{"formula": "Tl2CdSnSe4", "sg": "I-42m", "case": "cell and ions relaxed in r2SCAN+rVV10", "xc": "r2SCANh", "calculated least direct gap [eV]": 1.36, "experimental value": "band gap = 1.39 eV (optical)"}
{"formula": "Rb3Nb2AsSe11", "sg": "Cc", "xc": "HSEsol", "calculated least direct gap [eV]": 2.03}